DFT results

Crystal, Space group, System, Theory, Remark, Result, experimental value
LaMg3Si2, P6/mmm, -, PET-OMAD-S (machine-learned potential), -, formation energy from the elements -0.18 eV per atom, -
PtCo3SiS2, "R-3m, rhombohedral", at p = 5 GPa, RPBE, -, total magnetic moment per atom 0.30 μB per atom, -
4H-SiC, P63mc, started as P63mc, DFT (PBEsol), doubtful: it includes the strain energy of another functional's geometry, ΔE (vs. Imm2 phase) -362.1 meV per atom, -
MnGe3SSe3, "Pm, monoclinic", -, rev-vdW-DF2, -, formation energy from the elements -0.27 eV per atom, -
CaCdC2O6, "R-3, rhombohedral", -, DFT (r2SCAN), -, formation energy from the elements -1.99 eV per atom, -
BiSbS3, -, "two-dimensional (2D) nanosheet, +2.4% in-plane biaxial strain", DFT-LDA, without LO-TO splitting, top zone-centre optical mode 265 cm-1, -
ZrNb2N3, "Immm, orthorhombic", (001)-plane biaxial strain: +1%, DFT-LDA, -, density of states N(E) averaged over approximately EF ± 0.2 eV 0.369 states/eV per atom, -
indium orthoniobate, "Cmmm, orthorhombic", (001)-plane biaxial strain: +2%, GW (G0W0 from LDA), -, calculated band gap 3.31 eV, -
Li2GdCu9, "P4/mbm, tetragonal", -, PBE+U, -, volume per atom 14.3 Å³/atom, -
yavapaiite-type BaMoP2O8, -, -, DFT (PBEsol), "doubtful: differences from other cells or methods may come from unequal k-meshes, smearings or other settings", maximum spin magnetic moment on a single atom 1.665 Bohr magnetons, "ordered moment = 1.42 μB (for Mo, with a calculated covalent form factor, at 1.5 K, by neutron diffraction, on a powder)"
ordered Sn0.125Si0.875C, "P3m1, trigonal", -, PBE0@PBE, -, calculated minimum vertical band gap 4.167 eV, -
Mg2TiSiO6, "R3, rhombohedral", -, r2SCAN+rVV10, -, volume per atom 9.4 Å³/atom, -